Calculations on Sb4Te3Se6 (P-3m1) with hybrid DFT (HSE06) yield a computed min. direct gap of 0.56 eV and a computed SOC-corrected band gap of 0.32 eV.
With r²SCANh, we obtain for tetragonal NaSr₄GeSe₄ (P4̄, No. 81) a net spin moment of 0.00 Bohr magnetons per atom.
With rev-vdW-DF2, we obtain for trigonal PdGe₂Te₂I₂Br₂ (P3̄m1, No. 164) a formation energy per atom of -0.38 eV/atom.
Calculations on FeNiP (Pnma) with DFT (r2SCAN) yield a ρ_calc of 7.25 g/cm³, a decomposition energy ΔEd (compound minus competing phases) of -11 meV/atom, an atomization energy per atom of 4.67 eV/atom and a density of states at the Fermi energy of 0.25 per eV per atom.
Calculations on AgAu2Sc6Ga3O15 (P-6m2) with DFT (r2SCAN) yield a formation energy per atom of -2.73 eV/atom.
With DFT (r2SCAN), we obtain for monoclinic HfTaNbC₃ (C2/m, No. 12) a mean atomic volume of 11.6 Å^3/atom.
With DFT (r2SCAN), we obtain for monoclinic Cu₂VI₅ (Cm, No. 8) (remark: the magnetic order is undecided) a largest local moment of 2.66 μB, a magnetization of 0.12 T, a magnitude of the spin polarization at the Fermi level of 28 % and a ferromagnetic stabilization energy relative to the lowest competing magnetic order of 1 meV per magnetic atom.
Calculations on tetragonal InGa₃N₄ (I4̄2m, No. 121) with hybrid DFT (HSE06) yield a computed min. direct gap of 2.20 eV. In experiments on InGa3N4 (alloy, P63mc), the band gap is 2.55 eV (film, 105 nm, 295 K, optical transmission).
With DFT (r2SCAN), we obtain for a neutral N-site vacancy in trigonal CuGa₃₅N₃₆ (P3m1, No. 156) a total magnetic moment difference (cell with one vacancy minus perfect cell) of 1 μB.
With hybrid DFT (HSE06), we obtain for NaSbN2 (Pna21) a computed min. direct gap of 2.73 eV and a computed SOC-corrected band gap of 2.73 eV.
Calculations on Mo2Al3Si (C2) with DFT (r2SCAN) yield a bulk elastic modulus of 172 GPa.
With HSEsol, we obtain for trigonal Mg₆PdHf₅Br₃₆ (P321, No. 150) a ρ_calc of 4.51 g/cm³ and a decomposition energy ΔEd (compound minus competing phases) of -11 meV/atom.
Calculations on a substitutional P impurity at the S site in orthorhombic CdBeS₂ (Pna2₁, No. 33) with the study of a defect (r²SCAN+rVV10, against HSE06's band edges, with one trapped carrier's self-interaction removed) yield an E_f(defect) at EF = (EV + EC)/2 for the most favorable chemical potentials of 1.06 eV.
Calculations on tetragonal MnPd₁₅S₁₆ (I4̄, No. 82) with hybrid DFT (HSE06) yield a computed VBM–CBM gap of 0.35 eV.
Calculations on orthorhombic Nd₂ThAs₃ (Immm, No. 71) with r²SCAN+rVV10 yield a mean atomic volume of 27.0 Å^3/atom.
Calculations on orthorhombic La₂ScZrN₄ (Imma, No. 74) with DFT (r2SCAN) yield a mean atomic volume of 14.7 Å^3/atom.
With hybrid DFT (HSE06), we obtain for rhombohedral AgSiBO₄ (R3c, No. 161) a net spin moment of 0.00 Bohr magnetons per atom.
With DFT (r2SCAN), we obtain for orthorhombic Zr₃Ni (Cmcm, No. 63) a formation energy per atom of -0.15 eV/atom.
With r²SCAN+D4, we obtain for monoclinic Nb₃Te₂Br₄ (C2/m, No. 12) a ρ_calc of 5.94 g/cm³, a decomposition energy ΔEd (compound minus competing phases) of 22 meV/atom and a density of states at the Fermi energy of 0.20 per eV per atom.
Calculations on cubic MgIn₃ (Pm3̄m, No. 221) with r²SCAN+rVV10 yield a formation energy per atom of -0.07 eV/atom.
Calculations on KYMgCdSeS3 (R3m) with r²SCAN+rVV10 yield a formation energy per atom of -1.68 eV/atom.
Calculations on tetragonal HfNbC₂ (P4/nmm, No. 129) with DFT-PBEsol yield a formation energy per atom of -0.81 eV/atom.
With r²SCAN+rVV10, we obtain for C40 tungsten disilicide a bulk elastic modulus of 241 GPa. Experimentally, WSi2 (I4/mmm) has a bulk modulus of 222 GPa.
With DFT (r2SCAN), we obtain for orthorhombic Ba₃Sr₉Bi₄Br₁₂ (Pmmm, No. 47) a bulk elastic modulus of 26 GPa.